First-principles data

In the lab, Cs2HfI6 (Fm-3m) shows a volume of 43.46 Å³/atom (diffraction). When Cs2HfI6 (P-3m1) is calculated with r2SCAN, the volume is 46 Å³ per atom.
When Th2O2SeS (P4mm) is calculated with r2SCAN, the energy of formation is -3.3 eV per atom.
We ran r2SCAN+rVV10 on AgMgInTe3 (Cm) and found that its volume is 33 Å³ per atom.
When Ga2GeS4 (P-3m1) is calculated with HSE06, the calculated least direct gap is 1.88 eV.
In the lab, BPS4 (I222) shows a density of 1.98 g/cm³ (α, orthorhombic, experimental, not X-ray). When BPS4 (I222) is calculated with r2SCAN, the density is 1.98 g/cm³ and the cohesive energy is 3.93 eV/atom.
We ran PBEsol on RbZr3C2O2 (R-3m) and found that its net moment is 0.0 μB per atom.
When half-Heusler YNiBi (F-43m) (compare: mixture) is calculated with LDA against the same mixture, the energy in LDA above the mixture of its competing phases is -103 meV per atom.
We ran r2SCAN on Na2CdZnF6 (R-3) and found that its volume is 14 Å³ per atom.
When KLa2CuTeS3 (Cmcm) is calculated with HSE06, the calculated least direct gap is 2.36 eV.
When Li2Mg2In (I4/m) is calculated with r2SCAN, the density is 2.99 g/cm³ and the states at Fermi level is 0.271 per eV per atom.
We ran HSE06 on Si3P2S7 (C2) and found that its calculated band gap is 3.5 eV.
When rock salt ThGe is calculated with linear response in PBEsol, the electron-phonon coupling λ is 0.09.